crystal & symmetry & case & method & remark & result & experiment \\
\hline
Y$_{3}$FeSn & Pm$\bar{3}$m & - & DFT (PBEsol) & - & density ρ 5.769 g/cm3; ⟨d$_{NN}$⟩ 2.722 Å; lattice parameter a 5.027 Å; Y-site bond length averaged over the 2 nearest neighbours 2.513 Å & - \\
CoIn$_{2}$SiO$_{6}$ & R3 & - & DFT (r2SCAN) & - & density ρ 6.493 g/cm3; ⟨d$_{NN}$⟩ 1.892 Å; lattice parameter a 5.192 Å; lattice parameter c 13.56 Å; Si-site bond length averaged over the 6 nearest neighbours 1.817 Å & - \\
CdInBr3 & Pnma & - & DFT (r2SCAN) & - & density ρ 5.013 g/cm3; ⟨d$_{NN}$⟩ 2.838 Å; lattice parameter a 9.681 Å; lattice constant b 4.122 Å; lattice parameter c 15.50 Å; Cd-site bond length averaged over the 6 nearest neighbours 2.800 Å & a = 9.447, b = 4.105 Å (on the paper's own axes) \\
Ti$_{3}$Cu$_{7}$ & C2/m & - & DFT (PBEsol) & - & density ρ 7.556 g/cm3; ⟨d$_{NN}$⟩ 2.503 Å; lattice parameter a 12.32 Å; lattice constant b 4.214 Å; lattice parameter c 5.155 Å; β (conventional cell) 104.9 ° & - \\
La$_{3}$NdTe$_{4}$Cl$_{4}$ & Pmm2 & - & DFT (PBEsol) & - & density ρ 6.201 g/cm3; ⟨d$_{NN}$⟩ 3.057 Å & - \\
HfTaZr$_{2}$Ge$_{2}$ & P4mm & - & DFT (r2SCAN) & - & density ρ 10.07 g/cm3; ⟨d$_{NN}$⟩ 2.705 Å; lattice parameter a 3.854 Å; lattice parameter c 7.628 Å; Zr-site bond length averaged over the 8 nearest neighbours 2.794 Å & - \\
HfSi$_{2}$O$_{6}$ & C222 & 20 GPa & DFT (r2SCAN) & - & density ρ 5.896 g/cm3; ⟨d$_{NN}$⟩ 1.641 Å; shortest center-to-vertex distance in the O coordination polyhedron 1.594 Å; largest O–ligand distance in the first coordination shell 1.610 Å; volumetric strain -38.43 % & - \\
ScNi$_{4}$In & F$\bar{4}$3m & - & DFT (PBEsol) & - & density ρ 8.310 g/cm3; ⟨d$_{NN}$⟩ 2.540 Å; lattice parameter a 6.807 Å; Sc-site bond length averaged over the 16 nearest neighbours 2.854 Å & a = 6.872 Å (MgCu4Sn type) \\
Ti4RuPt & P4/mmm & - & DFT (r2SCAN) & - & density ρ 8.698 g/cm3; ⟨d$_{NN}$⟩ 2.689 Å; lattice parameter a 3.103 Å; lattice parameter c 9.670 Å; Pt-site bond length averaged over the 8 nearest neighbours 2.714 Å & - \\
TaNbPtS$_{6}$ & Cm & - & r2SCAN+D3(BJ) & - & density ρ 6.059 g/cm3; ⟨d$_{NN}$⟩ 2.413 Å; lattice parameter a 11.93 Å; lattice constant b 3.438 Å; lattice parameter c 9.836 Å; β (conventional cell) 116.1 ° & - \\
fct PtCo & - & - & DFT (PBEsol) & not the ground state & density ρ 16.48 g/cm3; ⟨d$_{NN}$⟩ 2.611 Å; lattice parameter a 2.656 Å; lattice parameter c 3.626 Å; Co-site bond length averaged over the 12 nearest neighbours 2.626 Å & a = 2.691, c = 3.684 Å (diffraction); PtCo (phase not stated): density = 15.7 g/cm³ (X-ray density) \\
Sr$_{2}$Pd$_{4}$As$_{3}$Pb & P$\bar{4}$m2 & - & DFT (r2SCAN) & - & density ρ 8.102 g/cm3; ⟨d$_{NN}$⟩ 2.716 Å; lattice parameter a 4.460 Å; lattice parameter c 10.64 Å; Pb-site bond length averaged over the 4 nearest neighbours 2.729 Å & - \\